First-principles data

1. Ru3Ti2Nb [P4/mmm]: PET-OMAD-S (machine-learned potential) G_Hill 86.61 GPa, modulus of elasticity (Hill average) 229.3 GPa, elastic constant C11 342.9 GPa, elastic constant C12 124.2 GPa, elastic constant C13 171.2 GPa, elastic constant C33 339.0 GPa
2. VTaSi2Sb2 [P4mm]: HSE elastic constant C33 297.0 GPa, elastic constant C44 124.7 GPa, Poisson's ratio (Voigt–Reuss–Hill average) 0.187, longitudinal sound velocity vl (polycrystalline) 5.995 km s⁻¹, transverse sound velocity vt of the polycrystalline aggregate 3.719 km s⁻¹, θD^el 474.8 K
3. Mg4SrAsP7 [P1]: r²SCAN (remark: doubtful) orientationally averaged electronic relative permittivity εr,∞ 10.09, static refractive index n(0) averaged over directions 3.176
4. TiMoCN [P31m]: GGA-PBEsol electrical resistivity at 300 K 94 μΩ cm
5. MnRb2I4 [I4/mmm]: r²SCAN atomic volume 43 Å³/atom
6. InAl3P4 [P3m1]: HSE lowest zone-centre optic mode frequency (negative when imaginary) 61.72 cm-1
7. ZnNiV4 [P4/mmm]: BEEF-vdW atomic volume 13 Å³/atom
8. BiO2 [C2/c]: r2SCAN+D3(BJ)-ATM orientationally averaged electronic relative permittivity εr,∞ 6.285, static refractive index n(0) averaged over directions 2.507
9. SnAu3Ag2 [P1]: r²SCAN average DOS within approximately ±0.4 eV of the Fermi level 0.257 states/eV per atom, maximum phonon frequency at Γ (simulation cell) 143.5 cm-1, alloy formation enthalpy from the R32 parent compounds Au5Sn and Ag5Sn -46.96 meV atom⁻¹
10. CrCdGaF6 [P312]: GGA-PBEsol net magnetic moment μ 0.3 μ_B/atom
11. CuAg2PS4 [I-4]: DD-RSH-CAM computed smallest valence-to-conduction band gap at the same k-point 2.941 eV
12. SnPb3O [Pm-3m]: HSE K0 60 GPa
13. LiNaMoS4 [I-4]: r²SCAN lowest zone-centre optic mode frequency (negative when imaginary) 18.44 cm-1, orientationally averaged electronic relative permittivity εr,∞ 3.734, static refractive index n(0) averaged over directions 1.932
14. Mn2CoFe3 [P4/mmm]: MACE-MPA-0 (machine-learned potential) (remark: without LO-TO splitting) highest optical phonon frequency at Γ 230 cm-1
15. BeO [Pm-3n]: PBEsol+D3(BJ) atomic volume 8 Å³/atom; vs experiment: BeO (P63mc): volume 6.90 Å³/atom (diffraction)
16. Ag2Al2Se3Te [C2]: r²SCAN atomic volume 26 Å³/atom
17. Al2TaTi5C4 [P-3m1]: GGA-PBEsol electrical resistivity at 300 K 26 μΩ cm
18. Cu2CsCl2I [P2_1/m]: MACE-MPA-0 (machine-learned potential) E_f -1.0 eV/atom
19. Mn2BaP2O [P4/mmm]: DFT-LDA average DOS within approximately ±0.4 eV of the Fermi level 0.700 states/eV per atom, highest spin magnetic moment among all atomic sites 2.500 μ_B
20. La4Ba3Se9 [R3]: LC-ωPBE computed band gap Eg 7.7 eV
21. NbZr2C [P-6m2]: r²SCAN average DOS within approximately ±0.2 eV of the Fermi level 0.945 states/eV per atom
22. AuCs2Br [R-3m]: r²SCAN (remark: without LO-TO splitting) highest optical phonon frequency at Γ 78 cm-1
23. ZnCaBaTe3 [Cmcm]: TM computed band gap Eg 1.4 eV
24. KNbO3 [Amm2]: vdW-DF3-opt2 atomic volume 13 Å³/atom; vs experiment: volume 12.94 Å³/atom (diffraction)
25. Al3GaAs3Sb [R3m]: r2SCAN+D3(BJ) electron effective mass m* 0.16 m_e
26. LaBa [P-3m1]: GGA-PBEsol (remark: doubtful) average vF 2.252 10⁵ m/s
27. Al4Ag [R-3m]: DFT-LDA lowest zone-centre optic mode frequency (negative when imaginary) 76.99 cm-1
28. ZnAgPd [I4mm]: GGA-PBEsol K0 140 GPa
29. ScGe2NbO8 [I-4m2]: DD-RSH-CAM computed smallest valence-to-conduction band gap at the same k-point 6.323 eV
30. MgFeGa [I4mm]: GGA-PBEsol (remark: not the ground state) net magnetic moment μ 0.2 μ_B/atom
31. tetragonal CHN [I4mm], at 1.5 GPa: DFT-LDA (remark: without LO-TO splitting) highest optical phonon frequency at Γ 2837 cm-1
32. defect chalcopyrite Al2CdSe4: Hartree-Fock lowest zone-centre optic mode frequency (negative when imaginary) 72.58 cm-1